First-principles data

Measurements on BaGe (Cmcm) find a volume of 32.45 Å³/atom (diffraction). Within r2SCAN meta-GGA, BaGe (space group P63/mmc) (started as NiAs type) is found to have a volume of 38.1 Å³ per atom.
GeSi3 (space group Pmc21) was studied in PET-MAD-S 1.6 (machine-learned potential), where its volume equals 20.8 Å³ per atom.
Within DFT-LDA, Sn3GeO8 (space group Pmmm) (remark: doubtful: it includes the strain energy of another functional's geometry) is found to have a formation energy of -1.99 eV per atom.
Within r2SCAN meta-GGA, SnO (space group Fm-3m) (remark: doubtful: it includes the strain energy of another functional's geometry) is found to have an energy relative to the Cmce structure of 449.3 meV/atom.
Within r2SCAN meta-GGA, O6SnTe2 (space group Pa-3) is found to have a volume of 17.1 Å³ per atom.
Within DFT (PBEsol), InMg10Tl (space group C2) (-2.4% biaxial strain in the (001) plane) is found to have a density of states within about 0.4 eV of the Fermi level of 0.381 states/eV per atom and a mean in-plane stress, positive in tension of -1.742 GPa.
Ge7S2Se5 (space group R-3m) was studied in MACE-MPA-0 (machine-learned potential), where its elastic constant C44 equals 53.19 GPa.
Within HSE06@PBE, NaSb2NbO6 (space group P4mm) (at 4 GPa) is found to have a calculated band gap of 1.55 eV.